Computed values

layered MnLi2O3 (space group C2/m), transition: Néel by r²SCAN+U fit to orders → Curie-Weiss temperature from energy mapping 34 K, magnon bandwidth from energy mapping 10 meV, spin-wave velocity (total-energy mapping) 0.6 km/s; vs experimental value: Curie-Weiss temperature = -44 K (from the magnetic susceptibility, on a polycrystal)
PdK2Br3F3 (space group R3m) by r²SCAN+rVV10 → theoretical density 3.66 g/cc, cohesion energy 3.14 eV per atom